When LaTeF (P63mc) is calculated with PET-MAD-S 1.6 (machine-learned potential), the volume per atom is 28 Å³ per atom.
We ran r²SCAN on InCu2Ag (#123) and found that its volume per atom is 15 Å³ per atom.
When ordered SnTe0.5S1.5 (#5) is calculated with GGA-PBEsol, the volume per atom is 30 Å³ per atom.
We ran MACE-MPA-0 (machine-learned potential) on GaAlN2 (P3m1) and found that its volume per atom is 11 Å³ per atom.
We ran AM05 on ordered CdSe0.5Te0.5 (#115) and found that its volume per atom is 32 Å³ per atom.
We ran GGA-PBEsol on Cd3STeSe (Pmm2) (2 + 2 superlattice) and found that its volume per atom is 29 Å³ per atom.
We ran revPBE on CoRu2Mo (#187) and found that its volume per atom is 14 Å³ per atom.
When RuOs (P-6m2) (1 + 1 superlattice) is calculated with PW91, the volume per atom is 14 Å³ per atom.
We ran GGA-PBE on ordered Ta0.5Nb0.5Ga3 (#65) (superlattice period 1 + 1) and found that its volume per atom is 16 Å³ per atom.
We ran GGA-PBEsol on Pb2CSi (P-4m2) and found that its volume per atom is 24 Å³ per atom.
When AlTi2Sb (#47) is calculated with GGA-PBE, the volume per atom is 18 Å³ per atom.
When IrAg (#123) (superlattice period 1 + 1) is calculated with revPBE, the volume per atom is 16 Å³ per atom.
When ordered Cd0.25Mg0.75S (#8) is calculated with PET-MAD-S 1.6+D3(BJ) (machine-learned potential), the volume per atom is 23 Å³ per atom.
When PdNiCo2Fe2 (#156) (superlattice period 1 + 1) is calculated with PET-OMat-S (machine-learned potential), the volume per atom is 12 Å³ per atom.
We ran GGA-PBE on ZnCd2Pt (#25) and found that its volume per atom is 18 Å³ per atom.
When diamond cubic Si (Fd-3m) is calculated with GGA-PBEsol, the volume per atom is 20 Å³ per atom. Experiment gives it a volume of 20.02 Å³/atom (diffraction).
We ran PET-OMat-S (machine-learned potential) on FeNi2 (P-6m2) and found that its volume per atom is 11 Å³ per atom.
When RbNbO3 (P4mm) is calculated with GGA-PBE, the volume per atom is 17 Å³ per atom. As measured, RbNbO3 (P-1) has a volume of 17.27 Å³/atom (diffraction).
When InAlSc4N6 (#59) (superlattice period 2 + 2) is calculated with GGA-PBE, the volume per atom is 11 Å³ per atom.
When ordered Sn0.5Si0.25Ge0.25 (#10) (superlattice period 1 + 1) is calculated with GFN1-xTB (tight binding), the volume per atom is 28 Å³ per atom.
We ran AM05 on Nb2Ti2ZrHfN6 (#156) (superlattice period 2 + 2) and found that its volume per atom is 11 Å³ per atom.
When FeCrCN (#156) (superlattice period 1 + 1) is calculated with PET-OMat-S (machine-learned potential), the volume per atom is 10 Å³ per atom.
We ran GGA-PBE on Al2B2N2AsP (#156) (superlattice period 3 + 3) and found that its volume per atom is 12 Å³ per atom.
We ran PET-OMat-S+D3(BJ) (machine-learned potential) on GaIn3TeSeS2 (#156) (superlattice period 2 + 2) and found that its volume per atom is 28 Å³ per atom.
We ran PBE+D3(BJ) on Mo2TeSSe2 (#160) (superlattice period 1 + 1) and found that its volume per atom is 20 Å³ per atom.
We ran GGA-PBE on TiZrSr2O6 (#123) (superlattice period 1 + 1) and found that its volume per atom is 14 Å³ per atom.
When cubic tungstia is calculated with revPBE, the volume per atom is 14 Å³ per atom. Experiment gives WO3 (P21/c) a volume of 13.24 Å³/atom (diffraction).
We ran SevenNet-l3i5 (machine-learned potential) on In6PNAs4 (#25) (superlattice period 2 + 2) and found that its volume per atom is 26 Å³ per atom.
When SnPbSi2CGe3 (Pm) (2 + 2 superlattice) is calculated with GGA-PBEsol, the volume per atom is 22 Å³ per atom.
We ran LDA on PbSnSSe (P4/mmm) and found that its volume per atom is 25 Å³ per atom.
We ran PET-OMat-S (machine-learned potential) on AlGaIn2Sb2As2 (#6) (superlattice period 1 + 1) and found that its volume per atom is 30 Å³ per atom.
We ran GGA-PBEsol on Al3Li (#139) and found that its volume per atom is 16 Å³ per atom.